formula & symmetry & case & method & remark & result & expt. \\
\hline
NiAg2Zn5 & Amm2 & - & DFT-LDA & - & magnetic moment 0.00 μB/atom & - \\
RbRhS2 & R-3m & - & r2SCAN+rVV10 & - & volume 20.8 A^3/atom & - \\
orthorhombic Si$_3$C$_3$H$_4$ & C222$_1$ & neutral silicon-site vacancy, in the silicon-rich limit & r²SCAN & - & ΔE$_f$ 0.02 eV & - \\
orthorhombic WTa$_6$TiP$_8$ & Cmm2 & - & r²SCAN & - & ρ 10.49 g/cm³; formation energy ΔE$_{cp}$ relative to the most competing phases 2 meV per atom; cohesive energy (E$_{coh}$) 6.46 eV/atom; density of states at the Fermi level 0.05 per eV per atom & - \\
orthorhombic InNa$_5$O$_4$ & Pmmn & - & HSE & - & volume 15.3 A^3/atom & - \\
Ca2DyNbO6 & Pc & - & r²SCAN & 4f moments left out & magnetic moment 0.00 μB/atom & - \\
orthorhombic TaRbI$_2$Br$_4$ & Ama2 & - & r2SCAN+rVV10 & - & magnetic moment 0.00 μB/atom & - \\
trigonal Bi$_6$EuGe$_5$Te$_{15}$ & P31m & - & r2SCAN+rVV10 & - & ρ 7.11 g/cm³; formation energy ΔE$_{cp}$ relative to the most competing phases 46 meV per atom; cohesive energy (E$_{coh}$) 3.08 eV/atom & - \\
monoclinic Ti$_5$ScN$_4$ & C2/m & neutral nitrogen-site vacancy & r²SCAN & - & M$_{tot}$(with vacancy) − M$_{tot}$(pristine) 0.00 μB & - \\
cubic AuSr$_2$As & Fm-3m & hydrogen in an interstitial position & the study of a defect (r2SCAN+rVV10, against HSE06's band edges) & - & formation energy of the defect with the Fermi level at mid-gap, under growth conditions that favour it 1.42 eV & - \\
triclinic AlF$_3$ & P-1 & - & r²SCAN & - & volume 11.2 A^3/atom & AlF3 (R-3c): volume = 10.90 Å³/atom (diffraction) \\
tetragonal AlZn$_2$ & P4/nmm & (1 0 3) slab, slab: large & BEEF-vdW, on RPBE's structures & relaxed again to a volume 8% larger than its try's & E$_{ads}$(Cl) from BEEF-vdW -1.27 eV; E$_{ads}$ of OH (BEEF-vdW) -0.99 eV; BEEF-vdW adsorption energy difference E$_{ads}$(Cl) − E$_{ads}$(OH) -0.27 eV & - \\
monoclinic Ho$_2$OCl$_3$ & C2/m & - & r2SCAN+rVV10 & - & volume 21.2 A^3/atom & - \\
cubic Ag$_2$AsF$_7$ & Fd-3m & - & HSE & - & computed bandgap 3.00 eV & - \\
cubic Os$_8$Ti$_5$Ge$_3$ & Pm-3m & - & r²SCAN & - & magnetic moment 0.00 μB/atom & - \\
orthorhombic BeZnSe$_2$ & Pmn2$_1$ & - & r²SCAN & - & volume 19.9 A^3/atom & - \\